First-principles data

orthorhombic Na2LiAlP2 (#64) was studied in DFT-HSE06, where its computed band gap equals 2.60 eV.
CeCd(AsO4)2 (I-4m2) was studied in DFT-r2SCAN, where its computed band gap equals 2.00 eV.
Ruddlesden–Popper Sr3Ir2O7 (#139) was studied in DFT-HSE06, where its computed band gap equals 0.00 eV. As measured, it has a band gap of 0.13 eV (single crystal, scanning tunnelling spectroscopy).
Within r²SCAN+rVV10, monoclinic Y6PdTe5 (#12) is found to have a computed band gap of 0.00 eV.
Within r²SCAN+rVV10, monoclinic Cs3PrNd2Te6 (#12) (remark: 4f levels left out) is found to have a computed band gap of 1.51 eV.
tetragonal SiSe2 (#115) was studied in DFT-HSE06, where its computed band gap equals 1.81 eV. Experimentally, SiSe2 (phase not stated) has a band gap of 2.4 eV.
Within DFT-HSE06, orthorhombic P2O3F4 (#54) is found to have a computed band gap of 7.80 eV.
Within DFT-HSE06, triclinic C14H24N2O16S2 (#2) is found to have a computed band gap of 4.20 eV.
orthorhombic Rb2PtBr3Cl (#38) was studied in DFT-HSE06, where its computed band gap equals 2.98 eV.
trigonal NaCdCrCl6 (#163) was studied in DFT-HSE06, where its computed band gap equals 4.08 eV.
orthorhombic NaFe3O5 (#58) was studied in DFT-HSE06, where its computed band gap equals 2.33 eV.
Within DFT-HSE06, trigonal Rb3CaCr2Br9 (#164) is found to have a computed band gap of 1.57 eV.